SevenNet-l3i5 (machine-learned potential) gives TiVO3 in R3c (remark: not the ground state) a cell volume per atom of 10.8 Å3/atom.
PET-OMat-S (machine-learned potential) gives intermetallic Fe2Pt4Ni3 in C2/m a cell volume per atom of 12.9 Å3/atom.
GGA-PBEsol gives intermetallic LiCuAg3Zn4 in Imm2 a cell volume per atom of 14.3 Å3/atom.
GGA-PBEsol gives Li4MgZnCd2As4 in I-42m a cell volume per atom of 19.2 Å3/atom.
GGA-PBEsol predicts that Cs2AgCoI2Cl4 in C2/m has a cell volume per atom of 31.4 Å3/atom.
r²SCAN predicts that TlAlPo2 in I4/mcm has a cell volume per atom of 34.0 Å3/atom.
In experiments on RbSb (P212121), the volume is 42.17 Å³/atom (diffraction). HSE gives the rubidium antimonide RbSb in P2_12_12_1 a cell volume per atom of 43.8 Å3/atom.
BEEF-vdW gives intermetallic Sr2AgZn in Pm a cell volume per atom of 33.1 Å3/atom.
rev-vdW-DF2 predicts that MoOBr3Cl in P1 has a cell volume per atom of 25.1 Å3/atom.
As measured, KAsF6 (R-3m) has a volume of 14.11 Å³/atom (diffraction). WC predicts that potassium hexafluoroarsenate in R-3m has a cell volume per atom of 15.1 Å3/atom.
SCAN predicts that ordered Ga0.25Al0.75Sb0.5As0.5 in Amm2 has a cell volume per atom of 25.9 Å3/atom.
MACE-MPA-0 (machine-learned potential) predicts that the scandium bismuth oxide Sc4Bi2O in I4/mmm has a cell volume per atom of 21.0 Å3/atom.
GGA-PBEsol predicts that ordered InTe0.5S2.5 in P1 has a cell volume per atom of 27.6 Å3/atom.
r2SCAN-L gives ordered BaMo0.5W0.5O3 in Fm-3m a cell volume per atom of 13.6 Å3/atom.
GGA-PBEsol predicts that AgBGeO4 in I-4 has a cell volume per atom of 11.8 Å3/atom.
HSE06+D3 gives Lu5SbTeO12 in P1 a cell volume per atom of 13.1 Å3/atom.